Simulation summary

Li2BaSrBr6 (space group P4/mmm) by PBE+D3 (remark: doubtful: it includes the strain energy of another functional's geometry) → formation energy -2.1 eV/atom
tetragonal Pt2Si by DFT-LDA → formation energy -0.8 eV/atom [expt.: formation enthalpy = -190 kJ/mol, or -0.64 eV/atom (298.15 K, calorimetry)]
CuMnSe2 (space group R-3m, no. 166) by LAK (remark: doubtful: it includes the strain energy of another functional's geometry) → formation energy -0.5 eV/atom
ZrSiC2 (space group P3m1, no. 156), P3m1 order with 12% unlike pairs by DFT (PBE) → formation energy -0.1 eV/atom
Ba2TiZrO6 (space group Fm-3m) by SevenNet-l3i5 (machine-learned potential) → formation energy -3.2 eV/atom
Co2PtCu (space group Cm, no. 8) by MACE-MPA-0 (machine-learned potential) → formation energy 0.0 eV/atom
Cu3MnSb2 (space group P4mm) by DFT (PBE) → formation energy 0.1 eV/atom
Ge2V2Te5 (space group P-3m1, no. 164) by DFT-LDA (remark: doubtful: it includes the strain energy of another functional's geometry) → formation energy 0.0 eV/atom
Co2Pd2Si3Ge (space group Pm, no. 6) by PET-OMat-S (machine-learned potential) → formation energy -0.4 eV/atom
NiSnH3 (space group Cmcm, no. 63) by DFT-LDA → formation energy 0.0 eV/atom
ReMoSSe3 (space group P3m1, no. 156) by r²SCAN+rVV10 (remark: doubtful: it includes the strain energy of another functional's geometry) → formation energy -0.5 eV/atom
LiAlSi (space group P4/nmm, no. 129) by SevenNet-l3i5 (machine-learned potential) → formation energy -0.2 eV/atom
TiNbSi4 (space group Amm2, no. 38) by DFT-LDA → formation energy -0.6 eV/atom
Hf2NO (space group R-3m) by DFT (PBE) → formation energy -2.0 eV/atom
delta-Ni2Al3 by PET-OMat-S (machine-learned potential) → formation energy -0.6 eV/atom [expt.: formation enthalpy = -67.5 kcal/mol (298 K)]
Sn3SiO8 (space group R-3, no. 148) by DFT-LDA (remark: doubtful: it includes the strain energy of another functional's geometry) → formation energy -2.1 eV/atom
Cd3B2Sn3C2 (space group P-6m2) by SCAN (remark: doubtful: it includes the strain energy of another functional's geometry) → formation energy 1.0 eV/atom
TiNbCN (space group R3m) by PET-OMAD-S (machine-learned potential) → formation energy -1.2 eV/atom
Mg3CdZn2S6 (space group P3m1, no. 156) by DFT (PBE) (remark: doubtful: it includes the strain energy of another functional's geometry) → formation energy -1.1 eV/atom
Ru4GeSi3 (space group R3, no. 146) by DFT (PBEsol) → formation energy -0.6 eV/atom
Cr3Nb3Si2 (space group R32) by r2SCAN meta-GGA (remark: doubtful: it includes the strain energy of another functional's geometry) → formation energy -0.2 eV/atom
Mg3P2 (space group P-3m1) by DFT (PBE) → formation energy -0.6 eV/atom [expt.: Mg3P2 (Ia-3): formation enthalpy = -464.42 kJ/mol (298 K)]
Sr3RuMn2O9 (space group P63/mmc, no. 194) by PBE+U → formation energy -2.4 eV/atom
PbSi3C (space group C2/m) by DFT (PBE) → formation energy 0.4 eV/atom